C6H7Br4NTi (P21/c): calculated and measured properties

Volume. Calculations give 14.94 Å³/atom with r2SCAN+rVV10. Measurements give 15.21 Å³/atom (173 K, diffraction).